DFT results

With DFT-r2SCAN, we obtain for rhombohedral Al$_7$As$_2$Sb$_5$ (space group R3m) a computed smallest direct gap of 0.782 eV.

Calculations on vacancy-ordered double perovskite Cs$_2$HfBr$_6$ (space group Fm-3m) (initialized in the I4/m phase) with DFT-PBEsol yield a computed smallest direct gap of 3.192 eV.

Calculations on Be2CdHgTe4 (space group I-4) with DFT-HSE06 yield a computed smallest direct gap of 2.012 eV.

Calculations on tetragonal Cu$_2$ZnHfS$_4$ (space group I-42m) with DFT-HSE06 yield a computed smallest direct gap of 2.391 eV.

Experimentally, unstrained SiC (cubic, F-43m) has a smallest direct gap of 6.0 eV (300 K). With GW (G0W0 from r2SCAN), we obtain for orthorhombic SiC (space group Imm2) (biaxially strained by +0.8% in the (100) plane) a computed smallest direct gap of 2.531 eV.

In experiments on unstrained SnS2 (CdI2 type (C6), P-3m1), the smallest direct gap is 2.88 eV (direct transition, optical absorption). With HSE06+D3(BJ), we obtain for 2H-SnS$_2$ (+1.2% [0001]/[11-20] shear strain) a computed smallest direct gap of 2.773 eV.

With DFT-PBEsol, we obtain for MgZnSeTe (space group R3m) (+1.6% biaxial strain in the (0001) plane) a computed smallest direct gap of 1.519 eV.

With sX-LDA, we obtain for monoclinic CaBa$_4$Se$_3$S$_2$ (space group Cm) a computed smallest direct gap of 2.662 eV.

With DFT (LDA), we obtain for monoclinic Sc$_2$GaN$_3$ (space group P2/m) (using the Sc$_2$AlN$_3$ cell parameters) a computed smallest direct gap of 0.425 eV.

With HSEsol, we obtain for tetragonal NaAlHfO$_4$ (space group I-4) (using the NaAlVO$_4$ cell parameters) a computed smallest direct gap of 6.275 eV.

Experimentally, unstrained ZnGa2Se4 (defective stannite, I-42m) has a band gap of 2.44 eV (single crystal, 0 K, temperature-dependent optical absorption). With DFT-HSE06, we obtain for defect stannite ZnGa$_2$Se$_4$ (using the ZnAl$_2$Se$_4$ cell parameters) a computed smallest direct gap of 2.129 eV.

In the lab, BeO (wurtzite, P63mc) shows a band gap of 10.6 eV. With DFT (LDA), we obtain for hexagonal BeO (space group P6$_3$/m) a computed smallest direct gap of 6.407 eV.